Compound, Symmetry, System, experiment, Functional, Remark, top zone-centre optical mode [cm⁻¹]
wurtzite LiBr, "P6_3mc, no. 186", -, "LiBr (Fm-3m): highest zone-centre phonon 171 cm⁻¹ (film, 295 K, far-infrared transmission minimum)", GGA-PBEsol, without LO-TO splitting, 335
SnGeSSe, "R3m, no. 160", -, -, PET-OMAD-S (machine-learned potential), without LO-TO splitting, 220
Nb2N, "P-3m1, no. 164", -, -, PET-OMat-S (machine-learned potential), without LO-TO splitting, 523
NiO, "Fm-3m, no. 225", -, "highest zone-centre phonon 399 cm⁻¹ (at room temperature, by infrared reflectivity, on a single crystal)", PET-OMat-S (machine-learned potential), not the ground state; without LO-TO splitting, 328
Al2PAs, "R3m, no. 160", -, -, SevenNet-l3i5+D3(BJ) (machine-learned potential), without LO-TO splitting, 421
GaCuBS4, "I-4, no. 82", -, -, MACE-MPA-0 (machine-learned potential), without LO-TO splitting, 544
Ni3Pd3FeMn, "P-4m2, no. 115", -, -, PET-OMat-S (machine-learned potential), without LO-TO splitting, 251
K2TaNbO6, P4/mmm, +1.2% uniaxial strain along [001], -, PET-OMat-S (machine-learned potential), without LO-TO splitting, 743
CdI2-type HfS2, -, +1.6% biaxial strain parallel to (0001), unstrained HfS2 (P-3m1): highest zone-centre phonon 338 cm⁻¹ (Raman at room temperature), PBE+D3(BJ), without LO-TO splitting, 324
B1 NaBr, -, [001] axis strained uniaxially by +2%, "NaBr (Fm-3m): highest zone-centre phonon 135 cm⁻¹ (film, far-infrared transmission)", PBEsol+D3(BJ), without LO-TO splitting, 163
cubic Ag2O, -, under +1.2% shear between [001] and [110], "unstrained Ag2O (Pn-3m): highest zone-centre phonon 540 cm⁻¹ (powder, 300 K, far-infrared absorption)", MACE-MPA-0+D3(BJ) (machine-learned potential), without LO-TO splitting, 520
cubic RuTe2, -, -, "highest zone-centre phonon 247 cm⁻¹ (single crystal, 80 K, far-infrared reflectance peak)", GGA-PBE, without LO-TO splitting, 219